Rh<sub>3</sub>CuNi<sub>4</sub> (P4/mmm), on the lattice of Rh3CuAl4 by DFT (LDA) → magnetization M 0.0 μ_B/atom
Ba<sub>2</sub>CaCl<sub>6</sub> (P-62m) by PBE0-1/3+SOC → atomic volume 27 A^3/atom
In3GaAsPSb2 (Cm), -0.5% biaxial strain in the (001) plane by PET-OMAD-S (machine-learned potential) → E<sub>strained</sub> − E<sub>unstrained</sub> 0.345 meV per atom, mean in-plane stress σ<sub>∥</sub> (positive = tensile) -0.396 GPa
ordered Cu<sub>2</sub>Sn<sub>0.5</sub>Si<sub>0.5</sub>S<sub>3</sub> (Cm) by GW (G0W0 from PBEsol) → calculated min. direct gap 0.986 eV; vs measured: Cu2Sn0.5Si0.5S3 (alloy, Cc): band gap 1.4 eV
Hf<sub>2</sub>GeN (P6<sub>3</sub>/mmc), -2.4% biaxial strain in the (0001) plane by DFT-HSE06 (remark: without LO-TO splitting) → highest optical phonon frequency at Γ 567 1/cm
Rb<sub>3</sub>TlSi<sub>2</sub>Se<sub>6</sub> (P1) by SG4 (remark: doubtful) → directionally averaged hole effective mass (harmonic mean) 1.592 m_0
V<sub>2</sub>CuAl (P4/mmm) by rMS-RPBEl → formation energy -0.2 eV/atom
Cd3Zn4Se7 (R3m) by SevenNet-l3i5 (machine-learned potential) → elastic stiffness c44 14.42 GPa, ν (Hill average) 0.346, longitudinal wave velocity of the polycrystalline aggregate 3.732 km s⁻¹, transverse sound velocity v<sub>t</sub> of the polycrystalline aggregate 1.811 km s⁻¹, Θ<sub>D</sub> (elastic) 203.9 K